DFT results

Q: What does harmonic phonons in HSE06+D3 (as a correction to r2SCAN+rVV10's) give for valentinite (Sb2O3)?
A: The lowest HSE06 optical phonon frequency at Γ (negative if imaginary) is 15 1/cm, the ω_max(Γ) (HSE06, no LO-TO splitting) is 728 1/cm, the HSE06 frequency of the lowest cell-doubling zone-boundary mode (imaginary modes shown as negative) is 23 1/cm, the largest imaginary phonon frequency (HSE06, given as negative, 0 if none) is 0 1/cm, the HSE06 maximum phonon frequency ω_max is 736 1/cm and the average vibrational frequency calculated with the HSE06 hybrid functional is 323 1/cm.
In experiments on it, the highest zone-centre phonon is 683 cm⁻¹ (by Raman scattering).